Computed values

Sc4Hf2AlInC2 in I4/mmm
functional: HSE
calculated bandgap: 0.0 eV

TaNb3Se2 in P4mm
functional: BEEF-vdW
near-Fermi-level density of states (DOS, window half-width ≈ 0.4 eV): 0.612 states/eV per atom
energy relative to the composition-weighted average of Ta₂Se and Nb₂Se in their P4/nmm forms: -20.48 meV atom⁻¹

tetragonal AsLa₂O₂ in I4/mmm
functional: WC
remark: without LO-TO splitting
highest optical phonon frequency at Γ: 468 cm-1

cubic AsAu₂ in Fm-3m
functional: GGA-PBEsol
near-Fermi-level density of states (DOS, window half-width ≈ 0.2 eV): 0.285 states/eV per atom
average vF: 8.396 10⁵ m/s

V4TiO8 in C2/m
functional: MACE-MPA-0 (machine-learned potential)
remark: not the ground state
arithmetic mean of the Voigt and Reuss shear moduli: 46.69 GPa
E_Hill: 123.2 GPa
Hill-averaged Poisson ratio: 0.319
longitudinal sound velocity vl (polycrystalline): 6.422 km/s
shear sound speed (polycrystalline): 3.312 km/s
θD from the mean sound velocity: 490.7 K

orthorhombic Hf₂NRu in Immm
functional: r²SCAN
shear sound speed (polycrystalline): 2.561 km/s
θD from the mean sound velocity: 340.5 K

Na2MnSnS4 in I-4
functional: PBE0
magnetic moment per atom: 0.0 μ_B/atom

trigonal C₆Mo₃Si₂Ti in P3m1, uniaxially strained by +1.5% along [0001], zero transverse strain
functional: HSE
near-Fermi-level density of states (DOS, window half-width ≈ 0.4 eV): 0.309 states/eV per atom
ΔE vs. the undeformed cell: 3.528 meV atom⁻¹
applied uniaxial stress (σ > 0 for tension): 6.172 GPa

orthorhombic Ge₄IrMn₂RuY₂ in C222
functional: r²SCAN+rVV10
remark: doubtful: it includes the strain energy of another functional's geometry
formation enthalpy: -0.7 eV atom⁻¹

CrB-type niobium monoboride in Cmcm, +1.6% biaxial strain parallel to (001), zero out-of-plane strain
functional: HSE
remark: without LO-TO splitting
highest optical phonon frequency at Γ: 607 cm-1

rhombohedral La₄O₁₂Ti₃ in R-3, (11-20) plane strained biaxially by -1.2%
functional: PET-OMat-S (machine-learned potential)
cell volume per atom: 12 A^3/atom
expt.: unstrained La4O12Ti3 (R-3): volume = 12.33 Å³/atom (diffraction)

orthorhombic Cd₂MgO₄Zn in Pmm2
functional: r²SCAN
me*: 0.18 m_0

tetragonal Br₂FrK₂ORb in I4mm
functional: GGA-PBEsol
remark: doubtful
static dielectric constant ε0: 8

monoclinic O₈SiSn₃ in C2/m
functional: HSE
calculated bandgap: 3.2 eV

orthorhombic GeO₈Sn₃ in Cmmm
functional: GGA-PBEsol
lowest Γ-point phonon frequency excluding acoustic modes (imaginary reported as negative): 108.8 cm-1
average κL at 300 K: 24.82 W m⁻¹ K⁻¹
directionally averaged lattice thermal conductivity at 300 K without isotope scattering: 25.80 W m⁻¹ K⁻¹

tetragonal Al₂As₃In₂P in P-4m2, (110) plane strained biaxially by +2%
functional: PBEsol+D4
calculated bandgap: 0.7 eV

hexagonal Cu₂Li₃Zr₃ in P-62m
functional: GGA-PBEsol
formation enthalpy: 0.1 eV atom⁻¹

orthorhombic Ca₈N₂P₂SeTe in Amm2
functional: DD-r²SCANH+SOC
calculated bandgap: 1.9 eV

hexagonal AsBeNa in P-6m2
functional: r²SCAN
cell volume per atom: 19 A^3/atom
expt.: AsBeNa (P63/mmc): volume = 18.85 Å³/atom (diffraction)

trigonal GeMoSi in P3₂12, under 6 GPa pressure
functional: PET-OMat-S+D3(BJ) (machine-learned potential)
cell volume per atom: 14 A^3/atom

SrPdRuGe2 in I-4m2
functional: HISS
cell volume per atom: 19 A^3/atom

tetragonal As₆GaIn₅ in P-4m2
functional: DFT-LDA
cell volume per atom: 27 A^3/atom

tetragonal CdS₄Sc₂ in P-42m, constrained to the CdAl₂S₄ lattice
functional: GGA-PBEsol
lowest Γ-point phonon frequency excluding acoustic modes (imaginary reported as negative): 35.35 cm-1
average ε∞: 6.649
directionally averaged long-wavelength refractive index: 2.579
double refraction (ne − no): -0.006

monoclinic CaMg₃Se₄ in Cm
functional: HSEsol
cell volume per atom: 28 A^3/atom

monoclinic Al₃GaN₃P in Cm
functional: DFT-LDA
remark: doubtful: it includes the strain energy of another functional's geometry
formation enthalpy: -1.0 eV atom⁻¹

hexagonal AlC₂Zr₅ in P-6m2
functional: r²SCAN
ab-plane electron-phonon resistivity at 300 K: 40.32 μΩ·cm
c-axis electron-phonon resistivity at 300 K: 251.2 μΩ·cm
electron-phonon coupling strength λ: 0.850
electronic mean free path at T = 300 K: 5.260 nm

orthorhombic Mo₃TaTi₂ in Cmmm, ε_[100] = +2%, uniaxial
functional: HISS
cell volume per atom: 16 A^3/atom

orthorhombic boron nitride in Fmm2, under 2 GPa pressure
functional: non-SCC DFTB+LJ (tight binding)
calculated bandgap: 3.6 eV
expt.: BN (hexagonal, P63/mmc) at ambient pressure: band gap = 6.5 eV (approximate value)

AgInS2 in P-4m2
functional: MACE-MPA-0+D3(BJ) (machine-learned potential)
cell volume per atom: 24 A^3/atom
expt.: AgInS2 (R-3m): volume = 19.76 Å³/atom (diffraction)

trigonal GeINaO₆ in P312, (0001) plane strained biaxially by -3%
functional: sX-LDA
calculated bandgap: 5.9 eV

monoclinic BrCl₃Ge₂Y₄ in Cm
functional: HSE06+D3(BJ)
cell volume per atom: 26 A^3/atom

trigonal As₂Ga₆PSb₃ in P3m1
functional: r²SCAN
mass density: 5.269 g cm⁻³
average distance from each atom to its closest neighbor: 2.492 Å
unit-cell edge length a: 4.152 Å
c-axis length: 20.36 Å
mean distance d_avg of the 4 nearest atoms from the Ga site: 2.545 Å